Calculated properties

DFT (PBE) predicts that the δ′-dititanium nitride (001) surface (13.2 Å film) has a vacuum work function of 3.56 eV.
PET-OMAD-S (machine-learned potential) gives Pb on the In site (Pb_In) in hexagonal InAl3C3 (space group P-6m2) (1 in 4) a substitution energy E_sub of 0.51 eV.
DFT (PBE) predicts that the tetragonal LaCuSb2 (100) surface (space group P4/nmm) (8.8 Å film) has a surface energy per unit area of 0.75 J m-2.
HSE06 hybrid DFT gives the orthorhombic ordered Zr0.5Ti0.5O2 (100) surface (space group Pmma) (7.8 Å film) a computed lowest direct bandgap of 4.479 eV. Measurements on bulk Zr0.5Ti0.5O2 (alloy, Pbcn) find a band gap of 3.65 eV (diffuse reflectance at room temperature).
DFT (PBE) predicts that the rhombohedral TiTaC2 (10-10) surface (space group R-3m) (3.6 Å film) has a DOS within ~0.2 eV of EF of 0.371 states/eV per atom.
HSE06 hybrid DFT gives I substituting for Te in WSTe (space group P-6m2) (1 in 8) a computed maximum gap around the Fermi energy of 0.658 eV, a computed energy separation between the highest filled and lowest empty states of 0.000 eV, a cell spin magnetic moment of 1 μB and a largest on-site spin moment of 0.154 μB.
DFT-LDA gives the hexagonal HfTaN2 (11-20) surface (space group P-6m2) (6.0 Å film) a surface energy per unit area of 2.92 J m-2.
DFT (PBEsol) gives a (110)-oriented surface of cubic europium hexaboride (EuB6) (space group Pm-3m) (14.6 Å film) an average distance from each atom to its closest neighbor of 1.848 Å, a slab thickness d between the centres of the outermost atoms of 13.41 Å and a closest atom–atom distance of 1.633 Å.